Simulation summary

At the r2SCANh level, Mg2SnSi(SO4)6 in R3 shows a magnetization M of 0.00 μB/atom.
At the spin-polarised G0W0 from r2SCAN (with PBEsol+U's spin-orbit coupling added) level, Mg2 O3 V1 in P-3m1, no. 164 (start: r²SCAN) shows a G0W0 quasiparticle band gap including spin-orbit coupling (r2SCAN starting point) of 2.88 eV, an energy separation between spin-up and spin-down conduction band minima from single-shot GW on r2SCAN with SOC of 0.00 eV and a spin-orbit-corrected offset of the lowest empty d level above E_C in single-shot GW starting from r2SCAN of 0.88 eV.
According to r2SCAN, Zn2SiO4 in I-42d has a B_0 of 150 GPa.
According to r2SCAN+rVV10, As2 Cd1 Ge1 Rb1 in P-1, no. 2 has an average volume per atom of 27.3 Å³ per atom. Experiment gives it a volume of 27.30 Å³/atom (173 K, diffraction).